{"compound": "Bi2FeO6Ru", "space_group": "R3, no. 146", "system": "+1.6% strain applied along the [0001] axis", "method": "PBE", "net magnetization [μB per atom]": 0.48}
{"compound": "ordered Sn0.5Ge0.5", "space_group": "I-4m2, no. 119", "system": "(110)-plane biaxial strain: -1%", "method": "PBE", "N(E) within ~0.2 eV of EF [states/eV per atom]": 0.451, "average electron speed at the Fermi level [10⁵ m/s]": 12.31, "elastic strain energy [meV atom⁻¹]": 2.022, "⟨σ∥⟩ (tension positive) [GPa]": -1.238}
{"compound": "ordered In0.5Ga0.5Se", "space_group": "R3m, no. 160", "method": "PBE+D3(BJ)", "elastic stiffness constant C13 [GPa]": 12.06, "elastic stiffness constant C33 [GPa]": 35.92, "elastic stiffness constant C44 [GPa]": 11.25, "Voigt-Reuss-Hill Poisson ratio ν_VRH": 0.247}
{"compound": "AlInO3", "space_group": "P6_3/mmc, no. 194", "method": "GW (G0W0 from PBEsol)", "computed band gap [eV]": 4.10}
{"compound": "Ga2BAs3", "space_group": "P3m1", "system": "-1% biaxial strain in the (0001) plane", "method": "HSE06", "computed Eg^dir [eV]": 0.651}
{"compound": "BaMn4O6", "space_group": "P-4m2, no. 115", "method": "PBE+U", "maximum local spin moment [Bohr magnetons]": 4.210}
{"compound": "Cr3F12Rb2Tl", "space_group": "R-3m, no. 166", "method": "PBE+U", "net magnetization [μB per atom]": 0.50}
{"compound": "ordered Ge0.5Si0.5O2", "space_group": "C222_1, no. 20", "method": "PBEsol", "mh* (harmonic average over directions) [m_0]": 2.646}
{"compound": "Zr3Mo3Bi2", "space_group": "R32", "system": "-1% biaxial strain in the (0001) plane", "method": "PBE", "lattice parameter along the a axis [Å]": 7.585, "lattice parameter c [Å]": 9.524, "ρ [g/cm3]": 10.28, "mean distance to the closest neighbouring atom [Å]": 2.776, "minimum distance from Bi to its nearest neighbors [Å]": 2.992, "maximum first-shell Bi–neighbour separation r_max [Å]": 3.043}
{"compound": "CN3Nb4", "space_group": "P-3m1, no. 164", "system": "-2.4% (11-20) biaxial strain, out-of-plane dimension fixed", "method": "PBEsol", "mean distance to the closest neighbouring atom [Å]": 2.139, "minimum distance from Nb to its nearest neighbors [Å]": 2.136, "maximum first-shell Nb–neighbour separation r_max [Å]": 2.199}
{"compound": "MoNbSe6Sn", "space_group": "P3m1, no. 156", "system": "pressurized to 4 GPa", "method": "PBE", "N(E) within ~0.2 eV of EF [states/eV per atom]": 0.385}
{"compound": "BaO6PbSn2", "space_group": "P4/mmm, no. 123", "method": "LDA", "remark": "doubtful", "mh* (harmonic average over directions) [m_0]": 1.402}
{"compound": "AsAlN2", "space_group": "P3m1", "method": "SevenNet-l3i5 (machine-learned potential)", "remark": "doubtful: it relaxed to a cell whose proportions differ from the given one's by over 8%", "V/N [Å^3/atom]": 12.8}
{"compound": "ISbSn2", "space_group": "P4/mmm, no. 123", "method": "PET-MAD-S 1.6 (machine-learned potential)", "elastic stiffness constant C44 [GPa]": 1.56, "Voigt-Reuss-Hill Poisson ratio ν_VRH": 0.372}
{"compound": "O4VW", "space_group": "Cmmm, no. 65", "method": "r2SCAN+rVV10", "net magnetization [μB per atom]": 0.37}
{"compound": "indium(III) antimonide", "system": "(001)-plane biaxial strain: +3%", "method": "PBEsol", "elastic strain energy [meV atom⁻¹]": 10.31, "⟨σ∥⟩ (tension positive) [GPa]": 1.569}
{"compound": "lead titanium oxide", "space_group": "Amm2, no. 38", "method": "PBEsol", "formation energy from the elements [eV per atom]": -2.39, "measured": "PbTiO3 (distorted CaTiO3 type, P4mm): formation enthalpy -286.5 kcal/mol (298 K)"}
{"compound": "Co3Ni3Pt2", "space_group": "P-4m2, no. 115", "system": "(001)-plane biaxial strain: +0.8%", "method": "rSCAN", "V/N [Å^3/atom]": 12.1}
{"compound": "SSeW", "system": "freestanding sheet", "method": "r²SCAN", "remark": "doubtful: it includes the strain energy of another functional's geometry", "formation energy from the elements [eV per atom]": -0.75}
{"compound": "Cd3S5SeZn3", "space_group": "P3m1, no. 156", "system": "+3% strain applied along the [11-20] axis", "method": "PBEsol+D3", "computed Eg^dir [eV]": 1.038}
{"compound": "NbSe2Te6W3", "space_group": "Pm, no. 6", "method": "PBE+D3(BJ)", "computed band gap [eV]": 0.00}
{"compound": "KSb2", "space_group": "C2/m, no. 12", "method": "TPSS", "remark": "doubtful: it includes the strain energy of another functional's geometry", "formation energy from the elements [eV per atom]": -0.31}
{"compound": "ordered Sc0.5Ga0.5N", "space_group": "P4/mmm, no. 123", "system": "-2.4% strain applied along the [100] axis", "method": "PBEsol", "elastic strain energy [meV atom⁻¹]": 7.667, "uniaxial stress (tension positive) [GPa]": -9.789}
{"compound": "caesium silver antimony chloride double perovskite", "space_group": "Fm-3m, no. 225", "system": "(110)-plane biaxial strain: -1%", "method": "PBEsol", "V/N [Å^3/atom]": 29.2, "measured": "unstrained Cs2AgSbCl6 (Fm-3m): volume 30.32 Å³/atom (213 K, diffraction)"}
{"compound": "WAsBr", "space_group": "P-6m2", "system": "at 1.5 GPa", "method": "LAK", "N(E) within ~0.2 eV of EF [states/eV per atom]": 0.647}
{"compound": "B2 ZrRu", "space_group": "Pm-3m", "method": "r²SCAN", "N(E) within ~0.2 eV of EF [states/eV per atom]": 0.258}
{"compound": "tetragonal zircon bismuth orthovanadate", "system": "+2.4% strain applied along the [110] axis", "method": "SevenNet-0 (machine-learned potential)", "V/N [Å^3/atom]": 14.9, "measured": "unstrained BiVO4 (I41/amd): volume 14.63 Å³/atom (diffraction)"}
{"compound": "tantalum(V) oxide", "space_group": "Pmmn, no. 59", "system": "pressurized to 10 GPa", "method": "r²SCAN", "remark": "doubtful: it includes the strain energy of another functional's geometry", "enthalpy relative to the I4/mmm phase [meV atom⁻¹]": -458.0}
{"compound": "Hf2W2C3", "space_group": "R-3m", "method": "PBEsol", "remark": "doubtful: it includes the strain energy of another functional's geometry", "formation energy from the elements [eV per atom]": -0.30}
{"compound": "PdAu4Cu3Sn4", "space_group": "C2/m", "method": "PBE", "minimum distance from Cu to its nearest neighbors [Å]": 2.679, "maximum first-shell Cu–neighbour separation r_max [Å]": 2.964}
{"compound": "GeSc2Se2Te2", "space_group": "Pmm2, no. 25", "system": "(010)-plane biaxial strain: -0.75%", "method": "PBE", "elastic strain energy [meV atom⁻¹]": 1.409, "⟨σ∥⟩ (tension positive) [GPa]": -0.950}
{"compound": "AlIn2P2Sb", "space_group": "Imm2, no. 44", "system": "(100)-plane biaxial strain: -0.75%", "method": "PBEsol", "computed band gap [eV]": 0.42}